DFT results

Task: estimate the r2SCAN meta-GGA result for MgAu2Zn4 intermetallic (#166).
Answer: colour CIELAB (L*) 84, colour CIELAB (a*) 13, colour CIELAB (b*) 4 and colour CIELAB (C*) 13

Task: estimate the r2SCAN meta-GGA result for Sr2Pd3InGa4 intermetallic (#115).
Answer: plasma frequency 4.71 eV, rms Fermi velocity 5.67 ×10⁵ m/s, resistivity times mean free path 13.1 ×10⁻¹⁶ Ω m², lowest plasma frequency 3.04 eV, highest plasma frequency 5.35 eV and resistivity times mean free path along best axis 10.2 ×10⁻¹⁶ Ω m²

As measured, C7H6N2 (P21) has a volume of 9.55 Å³/atom (110 K, diffraction).
Task: estimate the r2SCAN+rVV10 result for C7H6N2 (#4).
Answer: volume 9 Å³ per atom

Task: estimate the r2SCAN+U result for K2CePuO4 (P2/m).
Answer: formation energy -2.9 eV per atom